Calculated properties

| compound | space group | system | expt. | method | remark | result |
|---|---|---|---|---|---|---|
| indium silicide (InSi5) | P4/mmm, no. 123 | - | - | DFT (r2SCAN) | - | energy of formation 0.59 eV/atom |
| francium osmium fluoride (FrOsF6) | R-3m, no. 166 | (10-10) in-plane biaxial strain of +2% | - | DFT (r2SCAN) | without LO-TO splitting | top optical phonon 674 cm-1 |
| Sr2SiO4 | I4/mmm, no. 139 | keeping the Ca2SiO4 lattice | - | DFT (r2SCAN) | without LO-TO splitting | top optical phonon 749 cm-1 |
| beryllium calcium oxide (BeCa3O4) | I-42m, no. 121 | - | - | DFT (r2SCAN) | doubtful | hole mass (harmonic mean over directions) 6.090 m_e |
| SrBaSeTe | R3m | - | - | DFT (r2SCAN) | - | volume 37.2 Å³/atom |
| Zr2V2CN | P2/m, no. 10 | - | - | DFT-PBEsol | - | lowest optical phonon at the zone centre (negative if imaginary) 157.6 cm⁻¹; electron-phonon coupling constant λ 0.364; electrons' mean free path at 300 K 4.062 nm |
| ScRhNiZn intermetallic | F-43m, no. 216 | - | - | mBEEF | - | mean Fermi velocity 3.436 10⁵ m/s |
| HfTaZnGa intermetallic | I-4m2, no. 119 | - | - | DFT (r2SCAN) | - | volume 16.8 Å³/atom |
| Rh2CdIn | P4/mmm | - | - | DFT-PBEsol | without LO-TO splitting | top optical phonon 196 cm-1 |
| ZrSnS2Te2 | P3m1, no. 156 | - | - | SCAN+rVV10 | - | volume 27.4 Å³/atom |
| ordered Ga0.5Al0.5P | P-4m2, no. 115 | [100]–[001] shear strain: +2.25% | - | DFT (r2SCAN) | - | mean distance to the nearest neighbour 2.354 Å; shortest distance from Ga to its first shell of neighbours 2.356 Å; longest distance from Ga to its first shell of neighbours 2.378 Å |
| inverse perovskite Sr3PbO | - | - | volume 27.32 Å³/atom (diffraction) | HISS+SOC | - | volume 27.1 Å³/atom |